## zirconium(IV) fluoride (ZrF4) (Fdd2, orthorhombic)
PBEsol results
mean atomic volume: 15 Å³/atom
expt.: ZrF4 (P42/m): volume = 12.04 Å³/atom (293 K, diffraction)

## ZnSiS3 (R-3, rhombohedral)
vdW-DF-C09 results
mean atomic volume: 17 Å³/atom

## trifluorosilane (SiHF3) (Cmc2_1, orthorhombic), at 1.5 GPa
rVV10 results
mean atomic volume: 12 Å³/atom

## SnPb3 (P-4m2)
PET-MAD-S 1.6 (machine-learned potential) results
mean atomic volume: 40 Å³/atom

## V2TiSiC4 (P3m1, trigonal), +2.25% uniaxial strain along [0001]
GFN1-xTB (tight binding) results
mean atomic volume: 11 Å³/atom

## ordered Pb2CdS1.5Se1.5 (C2/m, monoclinic)
MACE-MPA-0 (machine-learned potential) results
mean atomic volume: 27 Å³/atom

## intermetallic Nb6InSn (Pm-3, cubic), -2% uniaxial strain along [001]
r²SCAN+rVV10 results
mean atomic volume: 18 Å³/atom

## KLiCdS2 (potassium lithium cadmium sulfide) (P3m1, trigonal)
MS1 results
mean atomic volume: 24 Å³/atom

## VRuCoSi3 (vanadium ruthenium cobalt silicide) (R3m, rhombohedral), at 6 GPa
rev-vdW-DF2 results
mean atomic volume: 14 Å³/atom

## intermetallic Sc2PdAg (P4/mmm, tetragonal)
HSE06 results
mean atomic volume: 19 Å³/atom

## In4Au4BiSb3 (indium gold bismuth antimonide) (P-43m, cubic)
r²SCAN-L results
mean atomic volume: 26 Å³/atom

## CaRuO4 (calcium ruthenium oxide) (I4_1/a, tetragonal), -1% biaxial strain in the (001) plane
HSE06 results
mean atomic volume: 13 Å³/atom

## Ti6N2O (P-31m)
LDA results
mean atomic volume: 12 Å³/atom

## CdZn5S4Se2 (P3m1)
r2SCAN results
mean atomic volume: 21 Å³/atom

## Al2BP3 (Imm2, orthorhombic), +0.75% biaxial strain in the (001) plane
PBEsol results
mean atomic volume: 17 Å³/atom

## intermetallic VNb2Mo5 (I4/mmm, tetragonal)
PET-OMAD-S (machine-learned potential) results
mean atomic volume: 16 Å³/atom

## Li2AgBiF6 (lithium silver bismuth fluoride) (R3, rhombohedral)
r2SCAN results
mean atomic volume: 12 Å³/atom

## CaAg3Si2 (calcium silver silicide) (Cmmm, orthorhombic)
PBEsol results
mean atomic volume: 18 Å³/atom

## KNaS (potassium sodium sulfide) (Pnma, orthorhombic)
HSE06 results
mean atomic volume: 35 Å³/atom

## Li6PN (P-6m2, hexagonal), 1 + 1 superlattice
PBEsol+D3(BJ) results
mean atomic volume: 11 Å³/atom

## ordered Al0.5Ga0.5N (P3m1, trigonal), 3 + 3 superlattice
PBEsol results
mean atomic volume: 11 Å³/atom

## LiAgO (F-43m)
PBEsol results
mean atomic volume: 12 Å³/atom

## Ag4SnSb (C2/m)
OFR2 results
mean atomic volume: 20 Å³/atom

## Ca4BiTe2Br (I4/mmm)
HSEsol results
mean atomic volume: 31 Å³/atom

## intermetallic NbIr2 (I4_1/amd, tetragonal)
PET-OMat-S (machine-learned potential) results
mean atomic volume: 16 Å³/atom

## bismuth sulphide (Bi2S3) (P2_1/m, monoclinic)
PBEsol results
mean atomic volume: 28 Å³/atom
expt.: Bi2S3 (Pnma): volume = 25.35 Å³/atom (diffraction)

## tetragonal lead(II) titanate (P4mm, tetragonal)
LDA results
mean atomic volume: 12 Å³/atom
expt.: volume = 12.68 Å³/atom (298 K, diffraction)

## CaSnSSe (Pmm2, orthorhombic)
PET-OMat-S (machine-learned potential) results
mean atomic volume: 26 Å³/atom

## intermetallic ZrAgGa2 (P4/mmm, tetragonal), at 1.5 GPa
HISS results
mean atomic volume: 17 Å³/atom

## elpasolite Rb2NaAlF6 (Fm-3m)
r2SCAN results
mean atomic volume: 14 Å³/atom

## BaCaBiBr (barium calcium bismuth bromide) (R-3m, rhombohedral)
r2SCAN results
mean atomic volume: 40 Å³/atom

## germanium (Ge) (Cmmm, orthorhombic)
AM05 results
mean atomic volume: 18 Å³/atom
expt.: Ge (Fd-3m): volume = 22.64 Å³/atom (298 K, diffraction)